DFT results

* CaNi$_{3}$ZnAl [P2/m]: HSE12s+SOC theoretical band gap E$_{g}$ 0.00 eV
* Si$_{4}$GePd$_{3}$ [R3]: HSE06 hybrid DFT theoretical band gap E$_{g}$ 0.00 eV
* IrCuGa$_{4}$ [I422]: rSCAN theoretical band gap E$_{g}$ 0.00 eV
* ordered Cd$_{0.8}$Hg$_{0.2}$Se$_{0.2}$Te$_{0.8}$ [I$\bar{4}$], under uniaxial strain of +1.2% in the [110] direction: r2SCAN0+SOC theoretical band gap E$_{g}$ 1.76 eV
* platinum copper boride (Pt2CuB) [P-3m1]: vdW-DF-cx theoretical band gap E$_{g}$ 0.00 eV
* Na$_{2}$CdSnS$_{4}$ [I$\bar{4}$], +2.25% shear deformation between [110] and [001]: HSE06 hybrid DFT theoretical band gap E$_{g}$ 3.00 eV
* ordered Mg$_{0.4}$Zn$_{0.6}$Se$_{0.8}$Te$_{0.2}$ [Imm2], at 6 GPa: AK13 theoretical band gap E$_{g}$ 3.16 eV
* K2Bi2O5 [P1]: WC theoretical band gap E$_{g}$ 1.52 eV
* BeZnSTe [R3m], uniaxial ε_[0001] = +1.6%, ε$_{⊥}$ = 0: DD-RSH-CAM theoretical band gap E$_{g}$ 1.81 eV
* Ba$_{2}$ZnH$_{6}$ [P$\bar{3}$m1]: revTPSS theoretical band gap E$_{g}$ 1.98 eV
* Cs2RbIrO6 [Fm-3m]: TASK theoretical band gap E$_{g}$ 1.07 eV
* rutile-type calcium chloride: HSE06 hybrid DFT theoretical band gap E$_{g}$ 6.79 eV [measured: CaCl2 (Pnnm): band gap 10.5 eV (single crystal, XPS and quantum yield)]
* Ba3Sr3Zn2 [Immm]: HSE06 hybrid DFT theoretical band gap E$_{g}$ 0.00 eV
* ordered Na$_{0.5}$Cs$_{0.5}$LaTe$_{2}$ [P2/m]: GW (G0W0@PBE) theoretical band gap E$_{g}$ 2.30 eV
* GaAs [P63/mmc]: M06-SX theoretical band gap E$_{g}$ 0.00 eV [measured: GaAs (sphalerite, F-43m): band gap 1.42 eV (298 K)]
* ordered In$_{0.2}$Ga$_{0.8}$N [Imm2]: HSE06 hybrid DFT theoretical band gap E$_{g}$ 2.18 eV [measured: In0.2Ga0.8N (alloy, P63mc): band gap 2.4 eV (film, 298 K, n-type, corrected for Fermi energy using interpolated electron mass, resonant Raman scattering)]
* AgPO3 [C2/m]: BEEF-vdW theoretical band gap E$_{g}$ 0.61 eV
* TiPt5P [P4/mmm], +1.5% shear strain between [110] and [001]: r2SCAN meta-GGA theoretical band gap E$_{g}$ 0.00 eV
* CsIBr$_{6}$ [R$\bar{3}$m]: r2SCAN+D3(BJ)-ATM theoretical band gap E$_{g}$ 1.40 eV
* AgIn$_{3}$P$_{2}$Te$_{2}$ [P$\bar{4}$m2]: HSE06 hybrid DFT theoretical band gap E$_{g}$ 0.75 eV
* PdAuZn [I4mm], (001)-plane biaxial strain: +0.75%: r2SCAN meta-GGA theoretical band gap E$_{g}$ 0.00 eV
* 2H-gallium phosphide: GW (G0W0@PBE) theoretical band gap E$_{g}$ 2.02 eV [measured: GaP (P63mc): band gap 2.19 eV (nanostructure, film, 10 K, photoluminescence excitation)]
* copper(II) orthovanadate (Cu$_{3}$V$_{2}$O$_{8}$) [P$\bar{1}$]: OFR2 theoretical band gap E$_{g}$ 0.34 eV [measured: band gap 2.18 eV (powder, diffuse reflectance)]
* Sr$_{2}$CdP$_{2}$ [Cmc2$_{1}$]: HSE06 hybrid DFT theoretical band gap E$_{g}$ 1.62 eV